First-principles data

DFT (PBE) run on alpha-GeTe (R3m) (remark: without LO-TO splitting) finished: maximum zone-center phonon frequency (no LO-TO splitting) = 143 1/cm; vs expt.: highest zone-centre phonon 122 cm⁻¹ (rhombohedral, A1 mode, Raman)
SevenNet-0 (machine-learned potential) run on Zr₂VCN₂ (P3̄m1) (remark: without LO-TO splitting) finished: maximum zone-center phonon frequency (no LO-TO splitting) = 517 1/cm
PET-OMAD-S (machine-learned potential) run on AlGa₃P₄ (P4̄3m), +1.5% biaxial strain in the (001) plane (remark: without LO-TO splitting) finished: maximum zone-center phonon frequency (no LO-TO splitting) = 412 1/cm
PET-OMat-S (machine-learned potential) run on TiTaO₄ (P4̄m2) (remark: without LO-TO splitting) finished: maximum zone-center phonon frequency (no LO-TO splitting) = 673 1/cm
DFT (PBEsol) run on In₂CS (P3m1) (remark: without LO-TO splitting) finished: maximum zone-center phonon frequency (no LO-TO splitting) = 530 1/cm
PET-OMAD-S (machine-learned potential) run on Ge, sheet (remark: without LO-TO splitting) finished: maximum zone-center phonon frequency (no LO-TO splitting) = 324 1/cm
PET-OMat-S (machine-learned potential) run on RuGe (Pm3̄m), +2.4% uniaxial strain along [001] (remark: without LO-TO splitting) finished: maximum zone-center phonon frequency (no LO-TO splitting) = 153 1/cm
CHGNet 0.3.0 (machine-learned potential) run on δ-WN (P-6m2), +1% biaxial strain in the (0001) plane (remark: without LO-TO splitting) finished: maximum zone-center phonon frequency (no LO-TO splitting) = 304 1/cm
PET-OMat-S (machine-learned potential) run on Pd₄SnN₄ (P4̄3m) (remark: without LO-TO splitting) finished: maximum zone-center phonon frequency (no LO-TO splitting) = 426 1/cm
DFT (PBEsol) run on nantokite (CuCl), +4.5% uniaxial strain along [110] (remark: without LO-TO splitting) finished: maximum zone-center phonon frequency (no LO-TO splitting) = 175 1/cm; vs expt.: unstrained CuCl (F-43m): highest zone-centre phonon 173 cm⁻¹ (single crystal, 80 K, Raman)
DFT (PBE) run on LuTaO₄ (P2/c) (remark: without LO-TO splitting) finished: maximum zone-center phonon frequency (no LO-TO splitting) = 790 1/cm
CHGNet 0.3.0 (machine-learned potential) run on dhcp Al, +3% biaxial strain in the (0001) plane, other dimensions held (remark: without LO-TO splitting) finished: maximum zone-center phonon frequency (no LO-TO splitting) = 137 1/cm
DFT (PBEsol) run on TiTaNb₂N₄ (P3m1) (remark: without LO-TO splitting) finished: maximum zone-center phonon frequency (no LO-TO splitting) = 680 1/cm
SevenNet-0 (machine-learned potential) run on TiSiO4 (Fmmm) (remark: without LO-TO splitting) finished: maximum zone-center phonon frequency (no LO-TO splitting) = 1117 1/cm
PET-OMat-S+D3(BJ) (machine-learned potential) run on Al₄TeSe₂S (P3m1) (remark: without LO-TO splitting) finished: maximum zone-center phonon frequency (no LO-TO splitting) = 453 1/cm
DFT (PBEsol) run on SbAs (R3m) (remark: without LO-TO splitting) finished: maximum zone-center phonon frequency (no LO-TO splitting) = 171 1/cm